Computed values

## Sn2AsTeSe3 in C2, on the lattice of Sn2SbTeSe3
vdW-DF-C09 results
density of states N(E) averaged over approximately EF ± 0.4 eV: 0.369 states/eV per atom

## rhombohedral B13O2 in R-3m
AM05 results
remark: doubtful: the average over energy may be far from the value at the Fermi level itself, and can even change the other way
density of states N(E) averaged over approximately EF ± 0.4 eV: 0.179 states/eV per atom

## monoclinic Sc-Co-Rh-Pt compound Sc3CoRh2Pt6 in C2/m, -1.2% biaxial strain in the (001) plane
BEEF-vdW results
density of states N(E) averaged over approximately EF ± 0.4 eV: 0.835 states/eV per atom
near-EF spin polarization: -16.98 %
largest atomic spin magnetic moment: 1.620 μ_B

## HfTaFe4 in P-3m1
optB86b-vdW+SOC results
density of states N(E) averaged over approximately EF ± 0.4 eV: 1.166 states/eV per atom
largest atomic spin magnetic moment: 1.723 μ_B
largest magnitude of the atomic orbital moment μL: 0.139 μ_B

## CoPtSe4 in P1
rVV10 results
density of states N(E) averaged over approximately EF ± 0.4 eV: 0.494 states/eV per atom
ΔE vs. P2/m order: -0.107 meV atom⁻¹

## NpGa3 in P4/mmm
DFT (LDA) results
remark: not the ground state
density of states N(E) averaged over approximately EF ± 0.4 eV: 1.821 states/eV per atom
largest atomic spin magnetic moment: 3.368 μ_B
measured: NpGa3 (Pm-3m): ordered moment = 1.5 μB (for Np, Mössbauer spectroscopy)

## CrZn3Se4 in P-43m, spins alternating (001) planes
r2SCAN-L results
density of states N(E) averaged over approximately EF ± 0.4 eV: 0.517 states/eV per atom
largest atomic spin magnetic moment: 3.487 μ_B

## orthorhombic Co6HfTiNbSi6 in Fmm2
DFT-PBEsol results
density of states N(E) averaged over approximately EF ± 0.4 eV: 0.579 states/eV per atom

## hexagonal vanadium selenide (VSe2) in P63mc
rev-vdW-DF2 results
density of states N(E) averaged over approximately EF ± 0.4 eV: 0.527 states/eV per atom
near-EF spin polarization: -26.58 %
largest atomic spin magnetic moment: 0.817 μ_B

## cubic Ag3AsO4 in P-43n, at 8 GPa
r2SCAN+D4 results
density of states N(E) averaged over approximately EF ± 0.4 eV: 0.248 states/eV per atom

## cubic LaMn7O12, at 4 GPa
DFT-PBEsol results
density of states N(E) averaged over approximately EF ± 0.4 eV: 0.498 states/eV per atom
near-EF spin polarization: -28.89 %
largest atomic spin magnetic moment: 3.724 μ_B
measured: LaMn7O12 (monoclinic quadruple perovskite I2/m, C2/m) at ambient pressure: ordered moment = 3.86 μB (for Mn, 1.5 K, neutron powder diffraction)

## trigonal HfTi4Se5Te5 in P3m1
vdW-DF-cx results
density of states N(E) averaged over approximately EF ± 0.4 eV: 0.484 states/eV per atom

## monoclinic Hf5TiC2N4 in C2/m, +0.5% biaxial strain in the (001) plane
DFT-PBEsol results
density of states N(E) averaged over approximately EF ± 0.4 eV: 0.279 states/eV per atom
strain energy per atom: 1.084 meV atom⁻¹
average in-plane normal stress (+ tensile, − compressive): 3.138 GPa

## Au8Ag3 in C2/m
vdW-DF-cx results
density of states N(E) averaged over approximately EF ± 0.4 eV: 0.262 states/eV per atom

## orthorhombic tin vanadium rhenium sulfide (Sn2VReS8) in Imm2
TASK results
density of states N(E) averaged over approximately EF ± 0.4 eV: 0.133 states/eV per atom

## trigonal Ti-Nb-Co compound TiNb3Co8 in P3m1
vdW-DF results
density of states N(E) averaged over approximately EF ± 0.4 eV: 1.455 states/eV per atom
near-EF spin polarization: -5.77 %
largest atomic spin magnetic moment: 0.540 μ_B